Simulation summary

## tetragonal V8Pd [I4/mmm, #139], pressure: 3 GPa
DFT-PBEsol results
remark: without LO-TO splitting
top optical phonon: 339 cm-1

## BaMgAl [I4/mmm], +1% uniaxial strain along [110]
DFT-r2SCAN results
remark: without LO-TO splitting
top optical phonon: 290 cm-1

## orthorhombic ordered In0.25Al0.75Sb [Amm2, #38]
DFT-PBEsol results
remark: without LO-TO splitting
top optical phonon: 321 cm-1

## LaMn2AlGaC [P4mm]
DFT-HSE06 results
remark: doubtful; without LO-TO splitting
top optical phonon: 428 cm-1

## rhombohedral ScSbNi2O6 [R3, #146], biaxial ε_∥ = -0.5%, (11-20) plane
DFT-r2SCAN results
remark: not the ground state; without LO-TO splitting
top optical phonon: 709 cm-1
experiment: unstrained ScSbNi2O6 (R3): highest zone-centre phonon = 723 cm⁻¹ (polycrystal, unpolarised Raman)

## rhombohedral Ga4BAs3Sb2 [R3m, #160]
DFT-PBEsol results
remark: without LO-TO splitting
top optical phonon: 593 cm-1

## tetragonal BaSr2Cd [I4/mmm, #139], keeping the BaSr2Zn lattice
DFT-PBEsol results
remark: without LO-TO splitting
top optical phonon: 114 cm-1

## Ag2ZnPbS4 [I-4]
SevenNet-0 (machine-learned potential) results
remark: without LO-TO splitting
top optical phonon: 264 cm-1

## orthorhombic LuAgOS [Cmme, #67]
SevenNet-0 (machine-learned potential) results
remark: without LO-TO splitting
top optical phonon: 530 cm-1

## L10 titanium aluminide
DFT-r2SCAN results
remark: without LO-TO splitting
top optical phonon: 314 cm-1

## monoclinic TiAg2In [P2/m, #10]
DFT-r2SCAN results
remark: without LO-TO splitting
top optical phonon: 215 cm-1

## cubic PtInSi [F-43m, #216]
PET-MAD-S 1.6 (machine-learned potential) results
remark: without LO-TO splitting
top optical phonon: 195 cm-1

## ZrAu5Sb [P4/mmm]
DFT-PBEsol results
remark: without LO-TO splitting
top optical phonon: 178 cm-1

## Ba2HfSe4 [I4/mmm], +1% biaxial strain in the (001) plane
DFT-r2SCAN results
remark: without LO-TO splitting
top optical phonon: 217 cm-1

## rhombohedral Al3B2P3As2 [R3m, #160], biaxial ε_∥ = -0.75%, (0001) plane
MACE-MPA-0 (machine-learned potential) results
remark: without LO-TO splitting
top optical phonon: 550 cm-1

## tetragonal TiIrRuSn [I-4m2, #119]
HISS results
remark: without LO-TO splitting
top optical phonon: 264 cm-1

## SrLaNi4 [F-43m]
PET-OMat-S (machine-learned potential) results
remark: without LO-TO splitting
top optical phonon: 195 cm-1

## cubic Mn2OsSi [F-43m, #216]
DFT-r2SCAN results
remark: not the ground state; doubtful: the run may have ended in a false, metastable or unconverged electronic or spin state; without LO-TO splitting
top optical phonon: 301 cm-1

## Mg4LaAg [P4/mmm]
MACE-MPA-0 (machine-learned potential) results
remark: without LO-TO splitting
top optical phonon: 221 cm-1

## trigonal Sn2GeS3Se3 [P3m1, #156]
r2SCAN+D3(BJ)-ATM results
remark: without LO-TO splitting
top optical phonon: 344 cm-1

## monoclinic K2YBiS4 [P2/m, #10]
DFT-HSE06 results
remark: without LO-TO splitting
top optical phonon: 268 cm-1

## orthorhombic silicon disulfide [Pna2_1, #33]
rev-vdW-DF2 results
remark: without LO-TO splitting
top optical phonon: 549 cm-1
experiment: SiS2 (bulk chain structure of edge-sharing tetrahedra, Ibam): highest zone-centre phonon = 630 cm⁻¹ (Raman)

## hexagonal TiNiP [P6_3/mmc, #194]
DFT-HSE06 results
remark: without LO-TO splitting
top optical phonon: 476 cm-1

## orthorhombic Cs4Cu3Ag [Pmm2, #25], biaxial ε_∥ = +1%, (001) plane
PET-OMat-S (machine-learned potential) results
remark: without LO-TO splitting
top optical phonon: 177 cm-1

## AuCdGaTe3 [Cm]
GAM results
remark: without LO-TO splitting
top optical phonon: 186 cm-1

## CsF2 [I4/mmm], +3.6% shear strain between [110] and [001]
DFT-r2SCAN results
remark: doubtful: the cell may not be fully relaxed; without LO-TO splitting
top optical phonon: 322 cm-1

## wurtzite boron phosphide
DFT-r2SCAN results
remark: without LO-TO splitting
top optical phonon: 815 cm-1
experiment: BP (zinc blende, F-43m): highest zone-centre phonon = 794 cm⁻¹ (300 K, Raman scattering)

## V2Sn [I4/mmm], -1% biaxial strain in the (100) plane
DFT-HSE06 results
remark: without LO-TO splitting
top optical phonon: 289 cm-1

## monoclinic ZnC4H4Se4 [C2, #5]
MACE-MPA-0 (machine-learned potential) results
remark: without LO-TO splitting
top optical phonon: 2981 cm-1

## MnRh2Ga [Fm-3m], +1.5% uniaxial strain along [001], other dimensions held
DFT-PBEsol results
remark: without LO-TO splitting
top optical phonon: 235 cm-1

## tetragonal ordered GeSe0.8Te0.2 [I4/mmm, #139]
DFT-PBEsol results
remark: without LO-TO splitting
top optical phonon: 169 cm-1

## trigonal MgYAlGe2 [P3m1, #156]
PET-OMat-S (machine-learned potential) results
remark: without LO-TO splitting
top optical phonon: 286 cm-1